Calculated properties

| Formula | Symmetry | experiment | Functional | Result |
|---|---|---|---|---|
| SrMn3O6 | Cc | - | r²SCAN+U | elastic tensor component C11 276 GPa; elastic tensor component C12 42.7 GPa; elastic tensor component C13 84.6 GPa; elastic tensor component C22 114 GPa; elastic tensor component C23 82.0 GPa; elastic tensor component C33 205 GPa |
| LiIr3O8 | P2_1/c | - | r2SCAN | ΔEf -1.02 eV/atom |
| molybdenum dinitride | P-6m2 | - | r2SCAN | r2SCAN band gap without spin-orbit coupling 1.04 eV |
| CaAg9Sn2 | R-3m | - | r2SCAN | N(EF) including spin-orbit coupling 0.34 per eV per atom |
| C9H7IN2O | P-1 | - | r²SCAN+rVV10 | conduction-band effective mass 5.50 m0 |
| Mg2Sb | C2/m | - | r2SCAN | 5s-projected electron count per Sb site in the occupied bands 1.8; band center ε_5s − EF of occupied Sb states -10.29 eV; 5p-projected electron count per Sb site in the occupied bands 4.7; band center ε_5p − EF of occupied Sb states -3.64 eV |
| PtAgTlH6 | P312 | - | r2SCAN | E_hull 47 meV per atom; cohesive energy 2.73 eV/atom; theoretical density 7.32 g cm⁻³; ΔHf (incl. SOC) 0.022 eV/atom |
| LiIrSn4 | I4/mcm | volume 20.21 Å³/atom (diffraction) | r2SCAN | volume 20.8 A^3/atom |
| Gd3ZnAlS7 | P6_3 | - | r2SCAN | magnitude of the Zn quadrupole coupling constant 44.1 MHz; highest-frequency Zn NQR line 13.2 MHz; EFG tensor eigenvalue Vzz for Al -0.162 ×10²¹ V/m²; EFG asymmetry parameter η at the Al site 0.00; magnitude of the Al quadrupole coupling constant 0.576 MHz; highest-frequency Al NQR line 0.173 MHz |
| SrIBr2 | C2/m | - | r²SCAN+rVV10 | hole eff. mass (b direction) 0.89 m0; m*h (25° off [101]) 44 m0 |
| Hf3Pt2AuZn3 | P-62m | - | r2SCAN | compression modulus 160 GPa |
| NiAuF6 | C2/c | - | r²SCAN+U | effective mass mn* for electrons 16° away from [10−1] 1.0 m0; effective mass mn* for electrons 19° away from [101] 2.9 m0; b-axis electron effective mass 10 m0 |
| Co3MnO8 | R-3m | - | HSE06 | calculated minimum vertical gap between the valence and conduction bands 2.43 eV |
| Ba2CaPd9 | R-3m | - | r2SCAN | 5p-projected electron count per Ba site in the occupied bands 5.9; band center ε_5p − EF of occupied Ba states -13.20 eV; 4d-projected electron count per Pd site in the occupied bands 9.5; band center ε_4d − EF of occupied Pd states -2.36 eV |
| In2AsP | P-4m2 | - | r²SCAN+rVV10 | K/μ 2.10; longitudinal sound velocity 4.53 km s⁻¹; S-wave velocity VS 2.44 km s⁻¹; mean acoustic wave velocity 2.73 km s⁻¹; θD 272 K; κ_min 0.59 W m⁻¹ K⁻¹ |
| SrMgNiF6 | P-31c | - | r²SCAN+U | splitting between the top valence band and the next same-spin band 0.00 eV; ΔE to VB top of opposite spin 0.12 eV |